Simulation summary

Within LDA, a two-dimensional structure of Ge$_{2}$SSe (P2$_{1}$/m) (layer number N = 1) is found to have a conduction band minimum below the vacuum level of 3.67 eV.

Within PBE+D3, the (110) face of MgZnO$_{2}$ (P4/mmm) (8.5 Å thick film) is found to have a conduction band minimum below the vacuum level of 3.29 eV.

Within GGA-PBE, the (110) face of zinc blende AlP (F-43m) (9.7 Å thick film) is found to have a conduction band minimum below the vacuum level of 4.72 eV.

The (11-20) face of Cd$_{3}$S$_{2}$Se (P3m1) (4.3 Å thick film) was studied in HSE06@PBE, where its conduction band minimum below the vacuum level equals 3.69 eV.

The (11-20) face of KInS$_{2}$ (R-3m) (7.8 Å thick film) was studied in r²SCAN, where its conduction band minimum below the vacuum level equals 2.50 eV.

Within rev-vdW-DF2, the (11-20) surface of CdZn4Se5 (R3m) (6.2 Å film) is found to have a conduction band minimum below the vacuum level of 4.17 eV.

The (110) surface of rutile GeO2 (P42/mnm) (15.9 Å film) was studied in HSE06@PBE, where its conduction band minimum below the vacuum level equals 6.33 eV.

Within r²SCAN+rVV10, a two-dimensional structure of molybdomenite (PbSeO$_{3}$) (3 monolayers) is found to have a conduction band minimum below the vacuum level of 2.45 eV.

The (010) face of HfWN$_{2}$O$_{2}$ (Pc) (5.0 Å thick film) was studied in GGA-PBEsol, where its conduction band minimum below the vacuum level equals 5.04 eV.

Within RPBE, the (100) surface of matlockite-type BaFI (P4/nmm) (9.2 Å film) is found to have a conduction band minimum below the vacuum level of 1.48 eV.

Within r²SCAN+D3(BJ), a two-dimensional structure of InTe (P6$_{3}$/mmc) (layer number N = 1) is found to have a conduction band minimum below the vacuum level of 3.72 eV.

Within PBE+D3, a (110)-oriented film of InAs (ca. 9 Å thick, outermost arsenic exchanged for antimony) is found to have a conduction band minimum below the vacuum level of 3.74 eV.

The (001) face of scheelite-type AgReO$_{4}$ (5.7 Å thick film) was studied in GGA-PBEsol, where its conduction band minimum below the vacuum level equals 5.12 eV.

The (11-20) face of 4H-ZnS (P6$_{3}$mc) (7.6 Å thick film) was studied in GGA-PBEsol, where its conduction band minimum below the vacuum level equals 3.54 eV. When ZnS (zincblende, F-43m) is measured, the electron affinity is 3.9 eV.

A neutral germanium-on-zinc antisite in a sheet of ZnGeCl$_{6}$ (32 atoms/cell) was studied in GGA-PBE, where its conduction band minimum below the vacuum level equals 5.18 eV.

Within r²SCAN+D3(BJ), a two-dimensional structure of MnS$_{2}$ (P-1) (layer number N = 1) is found to have a conduction band minimum below the vacuum level of 5.30 eV.

A two-dimensional structure of epsilon-InSe (2 monolayers) was studied in PBE+D3(BJ), where its conduction band minimum below the vacuum level equals 4.56 eV. Measurements on InSe (layered, R3m) find an electron affinity of 4.45 eV (few layers).

Within GGA-PBEsol, the (110) surface of chalcopyrite CuAlS2 (I-42d) (5.6 Å film) is found to have a conduction band minimum below the vacuum level of 4.70 eV.

A two-dimensional structure of SnZnSe$_{2}$ (R3m) (2 monolayers) was studied in PBE+D3(BJ) (remark: doubtful), where its conduction band minimum below the vacuum level equals 3.99 eV.

The (11-20) surface of MgZn4S5 (R3m) (7.8 Å film) was studied in GGA-PBE, where its conduction band minimum below the vacuum level equals 3.54 eV.

Within WC, the (111) face of cubic Cs$_{2}$ZrI$_{6}$ (13.3 Å thick film) is found to have a conduction band minimum below the vacuum level of 3.77 eV.

the alpha-CdSO4 (100) surface (6.6 Å film) was studied in HSE06@PBE, where its conduction band minimum below the vacuum level equals 4.33 eV.

The (11-20) face of CdZnSeTe (R3m) (6.6 Å thick film) was studied in revPBE+D3, where its conduction band minimum below the vacuum level equals 3.52 eV.

Within GGA-PBE, the (11-20) face of In$_{2}$AlP$_{2}$As (P3m1) (6.2 Å thick film) is found to have a conduction band minimum below the vacuum level of 4.61 eV.

A sheet of PbS was studied in HSE06@PBE (remark: doubtful: the step to a band edge, which was taken from another method's bands, may not hold here), where its conduction band minimum below the vacuum level equals 2.50 eV.

Within GGA-PBEsol, the (100) face of HfZrO$_{4}$ (C2/m) (5.9 Å thick film) (remark: doubtful: the cells may differ in a second way, such as a distortion that only some of them made, so their differences needn't come from the stated change) is found to have a conduction band minimum below the vacuum level of 2.73 eV.

Within HSE06@PBE, the (001) face of B1 RbCl (10.0 Å thick film) is found to have a conduction band minimum below the vacuum level of 1.03 eV. When RbCl (Fm-3m) is measured, the electron affinity is 0.5 eV (film, photoelectric yield with synchrotron radiation).

Within GGA-PBE, the (110) face of zinc blende SnGe (d$_{slab}$ = 4.3 Å, hydrogen termination) is found to have a conduction band minimum below the vacuum level of 3.12 eV.

Within GGA-PBE, the (001) face of CoSbS (P2$_{1}$3) (11.7 Å thick film) is found to have a conduction band minimum below the vacuum level of 4.54 eV.

Within LDA, a two-dimensional structure of β-H$_{2}$NiO$_{2}$ (3 monolayers) is found to have a conduction band minimum below the vacuum level of 1.23 eV.

Within r²SCAN, the (110) face of Al$_{2}$PAs (Pmn2$_{1}$) (3.4 Å thick film) is found to have a conduction band minimum below the vacuum level of 2.93 eV.

Within HSE06@PBE, the (11-20) face of ferroelectric LiNbO$_{3}$ (R3c) (5.1 Å thick film) is found to have a conduction band minimum below the vacuum level of 2.01 eV. When LiNbO3 (R3c) is measured, the electron affinity is 1.5 eV.